Computed values

1. intermetallic V5Al (space group #65), at 5 GPa: DFT (r2SCAN) (remark: without LO-TO splitting) highest Γ-point phonon frequency 410 cm-1
2. intermetallic Ti2CuPdAl2 (space group #12), on the lattice of Zr2CuPdAl2: hybrid DFT (HSE06) total magnetic moment per atom 0.56 μB per atom
3. Sr2MgZn (space group P4/mmm), +2.25% shear strain between [100] and [001]: PET-OMat-S (machine-learned potential) strain energy per atom 1.020 meV/atom, tangential stress 0.430 GPa
4. AgCu2SiS4 (space group I-42m): DFT-PBEsol DOS within ~0.2 eV of EF 0.713 states/eV per atom, G_VRH 24.38 GPa, polycrystalline Young's modulus (Hill) 66.90 GPa, elastic modulus C11 108.4 GPa, elastic modulus C12 85.75 GPa, elastic modulus C13 74.38 GPa
5. sodium indium lead oxide (NaInPbO4) (space group #82): DFT-PBEsol lowest zone-center optical phonon frequency (negative if imaginary) 116.6 cm-1
6. HgZn2SeTe2 (space group #156): PET-MAD-S 1.6 (machine-learned potential) lowest zone-center optical phonon frequency (negative if imaginary) 25.20 cm-1, Tr(κL)/3 at 300 K 1.587 W m⁻¹ K⁻¹, phonon thermal conductivity perpendicular to the c-axis at 300 K 1.890 W m⁻¹ K⁻¹, lattice thermal conductivity κL along c at 300 K 0.979 W m⁻¹ K⁻¹, κl,avg (300 K, no isotope scattering) 1.608 W m⁻¹ K⁻¹
7. P2Sb2S3 (space group #166): TASK DOS within ~0.2 eV of EF 0.220 states/eV per atom
8. lithium hafnium iridium germanide (LiHfIrGe) (space group #216): DFT-PBEsol electron effective mass 0.38 m_e
9. barium gold arsenide (Ba2AuAs) (space group #166): hybrid DFT (HSE06) (remark: doubtful: it includes the strain energy of another functional's geometry) ΔEf -1.02 eV per atom
10. barium hafnium tin oxide (Ba3Hf2SnO9) (space group #164): DFT-PBEsol direction-averaged n(0) 2.159, refractive index difference ne − no -0.002
11. Y2CBr2 (space group #166), +3.6% shear strain between [11-20] and [0001]: DD-RSH-CAM computed VBM–CBM gap 1.87 eV
12. Nb3W3Mo3Mn2Fe (space group #44): hybrid DFT (HSE06) (remark: doubtful) computed VBM–CBM gap 0.00 eV
13. strontium scandium telluride (SrScTe3) (space group #12): DFT-PBEsol crystal density 4.872 g/cc, average nearest-neighbor distance 2.909 Å, unit-cell parameter a 15.43 Å, b lattice parameter 5.679 Å, cell parameter along the c axis 8.225 Å, lattice angle β of the conventional cell 102.8 deg
14. Lu2SbO2 (space group #139): DFT-PBEsol bulk modulus B0 83 GPa
15. calcium aluminum gallium arsenide (Ca3AlGaAs4) (space group #5): DFT (r2SCAN) volume per atom 24.2 A^3/atom
16. ZnAu2SiS4 (space group Pmn21): DFT-PBEsol volume per atom 20.1 A^3/atom
17. magnesium scandium nitride (MgSc2N) (space group #166): HSE12s volume per atom 17.6 A^3/atom
18. VAsO5 (space group P4/nmm): DFT (r2SCAN) (remark: doubtful: it includes the strain energy of another functional's geometry) ΔEf -1.85 eV per atom
19. yttrium nickel antimonide (YNiSb) (space group #194): mBEEF (remark: doubtful: the k-mesh, or the interpolation on it, may be too coarse) DOS within ~0.2 eV of EF 0.427 states/eV per atom
20. Ca2Pd3Si (space group R-3m): HISS lowest zone-center optical phonon frequency (negative if imaginary) 75.24 cm-1
21. barium strontium lanthanum selenide (BaSrLa2Se6) (space group #8): DFT-PBEsol θD^el 155.0 K
22. KNaCs2Se2 (space group P4mm): r2SCAN+D3(BJ) lowest photon energy hν with α ≥ 10 μm⁻¹ 3.036 eV, power reflection coefficient at 589 nm 14.95 %, refractive index at 589 nm 2.261, optical extinction coefficient at a wavelength of 589 nm 0.007, refractive index at 193 nm 1.219, optical extinction coefficient at a wavelength of 193 nm 1.152
23. AuGeSb (space group #198): DFT (r2SCAN) crystal density 9.735 g/cc, average nearest-neighbor distance 2.633 Å, unit-cell parameter a 6.439 Å, average distance from the Ge site to its 4 nearest neighbors 2.627 Å
24. GaAl6N4As3 (space group R3m): DFT (r2SCAN) crystal density 4.000 g/cc, average nearest-neighbor distance 2.043 Å, unit-cell parameter a 3.463 Å, cell parameter along the c axis 61.43 Å, average distance from the N site to its 4 nearest neighbors 2.028 Å
25. tantalum niobium tungsten carbide (TaNbW2C2) (space group #156): DFT (LDA) (remark: doubtful: it includes the strain energy of another functional's geometry) ΔEf -0.37 eV per atom
26. intermetallic CaPd2Sn (space group #123): PET-OMat-S (machine-learned potential) elastic modulus C44 17.25 GPa, Poisson's ratio (Voigt–Reuss–Hill average) 0.360, speed of sound (longitudinal, polycrystalline) 3.825 km s⁻¹, transverse sound velocity vt of the polycrystalline aggregate 1.788 km s⁻¹, θD^el 222.1 K
27. calcium magnesium fluoride (Ca3MgF8) (space group #71), on the lattice of MgCd3F8: DFT (LDA) computed VBM–CBM gap 6.63 eV
28. Cs3Bi2Br9 (space group P-3m1), +3% biaxial strain in the (0001) plane: hybrid DFT (HSE06) volume per atom 42.8 A^3/atom [measured: unstrained Cs3Bi2Br9 (P-3m1): volume = 38.79 Å³/atom (diffraction)]
29. MgTiAuPd (space group F-43m): hybrid DFT (HSE06) DOS within ~0.2 eV of EF 0.559 states/eV per atom, Fermi velocity averaged over the Fermi surface 5.582 10⁵ m/s
30. silver cadmium gallium sulfide (AgCd2GaS4) (space group #121): mTASK hole effective mass (harmonic mean over directions) 0.884 m_e
31. intermetallic Ni2In (space group #227): TPSS ΔEf -0.04 eV per atom
32. Sr2ScSbO6 (space group #87): DFT (LDA) computed smallest direct gap 3.723 eV